Measurements on GeS0.25Se0.75 (alloy, Pnma) find a band gap of 1.27 eV (nanostructure, diffuse reflectance). We ran HSE06, with r²SCAN's spin-orbit correction on Ge4Se3S (space group P-1, #2) and found that its calculated band gap E_g in the photovoltaic cell is 1.44 eV. We ran HSE06, with r²SCAN's spin-orbit correction on AgGaTeS (space group Cc) and found that its calculated band gap E_g in the photovoltaic cell is 1.58 eV. Experimentally, PdSe (B34, P42/m) has a band gap of 0.2 eV (polycrystal, thermal gap, n-type). We ran HSE06, with r²SCAN's spin-orbit correction on PdSe (space group P42/mbc, #135) and found that its calculated band gap E_g in the photovoltaic cell is 0.89 eV. When Tl4GeS4 (phase not stated) is measured, the band gap is 2.1 eV. We ran HSE06, with r²SCAN's spin-orbit correction on Tl4GeS4 (space group Cc, #9) and found that its calculated band gap E_g in the photovoltaic cell is 2.25 eV. When CdAlSbS (space group Pca21, #29) (light: sun, lifetime: 1, gap: G0W0, bands: semilocal) is calculated with G0W0 from r²SCAN, with r²SCAN's spin-orbit correction, the calculated band gap E_g in the photovoltaic cell is 2.04 eV. We ran HSE06, with r²SCAN's spin-orbit correction on Ge5Si11 (space group P1, #1) and found that its calculated band gap E_g in the photovoltaic cell is 1.04 eV. We ran HSE06, with r²SCAN's spin-orbit correction on MgCdSe2 (space group Pmn21, #31) (light: 450, lifetime: 1, gap: HSE06, bands: semilocal, hole mobility: 10) (remark: with an input set by hand) and found that its calculated band gap E_g in the photovoltaic cell is 2.33 eV. When BiInTe (space group Pnma, #62) is calculated with HSE06, with r²SCAN's spin-orbit correction, the calculated band gap E_g in the photovoltaic cell is 0.46 eV. As measured, SbSiTe3 (R-3) has a band gap of 0.6 eV (powder, optical absorption edge). When SbSiTe3 (space group R-3, #148) is calculated with HSE06, with r²SCAN's spin-orbit correction, the calculated band gap E_g in the photovoltaic cell is 0.70 eV. When MgBeSi2P4 (space group I-4, #82) is calculated with HSE06, without spin-orbit coupling, the calculated band gap E_g in the photovoltaic cell is 1.96 eV. When Ag2CdGeTe2Se2 (space group C2, #5) is calculated with HSE06, with r²SCAN's spin-orbit correction, the calculated band gap E_g in the photovoltaic cell is 0.69 eV. We ran HSE06, with r²SCAN's spin-orbit correction on Cu3Ga3Te4Se2 (space group C2, #5) and found that its calculated band gap E_g in the photovoltaic cell is 1.18 eV. In the lab, Sb2Se3 (Pnma) shows a band gap of 1.2 eV (300 K). When antimonselite (Sb2Se3) is calculated with HSE06, with r²SCAN's spin-orbit correction, the calculated band gap E_g in the photovoltaic cell is 1.32 eV. When Ga2SiTe (space group I-42d, #122) (light: 520, lifetime: 1, gap: G0W0, bands: semilocal) is calculated with G0W0 from r²SCAN, with r²SCAN's spin-orbit correction, the calculated band gap E_g in the photovoltaic cell is 1.43 eV. When RuSi4P4 (P1) is measured, the optical gap is 1.9 eV (at an unstated temperature, by diffuse reflectance). When RuSi4P4 (space group P1, #1) is calculated with HSE06, with r²SCAN's spin-orbit correction, the calculated band gap E_g in the photovoltaic cell is 2.21 eV. When KGe3As3 (space group Pnma, #62) is calculated with HSE06, with r²SCAN's spin-orbit correction, the calculated band gap E_g in the photovoltaic cell is 1.16 eV. When PtSnS (space group P213) is calculated with HSE06, with r²SCAN's spin-orbit correction, the calculated band gap E_g in the photovoltaic cell is 1.10 eV. When Zn5Te4S (space group P3m1, #156) is calculated with HSE06, with r²SCAN's spin-orbit correction, the calculated band gap E_g in the photovoltaic cell is 1.02 eV. When Si3As4 (space group P-43m, #215) (light: lamp, lifetime: 1, gap: G0W0, bands: semilocal) is calculated with G0W0 from r²SCAN, with r²SCAN's spin-orbit correction, the calculated band gap E_g in the photovoltaic cell is 1.09 eV. We ran HSE06, with r²SCAN's spin-orbit correction on RbLiHgS2 (space group I-4m2) and found that its calculated band gap E_g in the photovoltaic cell is 2.05 eV. We ran HSE06, with r²SCAN's spin-orbit correction on SrZnAsF (space group P4/nmm, #129) and found that its calculated band gap E_g in the photovoltaic cell is 1.42 eV. When ZrGeO3 (space group R-3, #148) is calculated with HSE06, with r²SCAN's spin-orbit correction, the calculated band gap E_g in the photovoltaic cell is 2.89 eV. When Tl2HgSnTe4 (space group I-42m, #121) is calculated with HSE06, with r²SCAN's spin-orbit correction, the calculated band gap E_g in the photovoltaic cell is 0.68 eV. We ran HSE06, with r²SCAN's spin-orbit correction on molybdenite (MoS2) (space group P63/mmc, #194) and found that its calculated band gap E_g in the photovoltaic cell is 1.47 eV.